Calculated properties

r2SCAN meta-GGA predicts that the (211) face of RaNi<sub>2</sub>P<sub>4</sub> (space group Immm) (non-spin-polarized) has a surface energy σ of 0.62 J m-2.

r2SCAN+rVV10 gives AgAsS<sub>2</sub> (space group P-1) (non-spin-polarized) a cell volume per atom of 22.2 Å^3/atom. As measured, AgAsS2 (R-3) has a volume of 21.44 Å³/atom (diffraction).

r2SCAN+rVV10 gives the (02-21) face of KBe<sub>6</sub>I<sub>13</sub> (space group R-3) a surface energy σ of 0.23 J m-2.

PET-MAD gives ordered In<sub>0.2</sub>Al<sub>0.8</sub>N (space group I-4) (temperature: 1600) a difference between the highest and lowest coefficients of linear thermal expansion along the lattice axes over 300–1600 K, from molecular dynamics with a universal machine-learning interatomic potential of 0.5 10⁻⁶/K.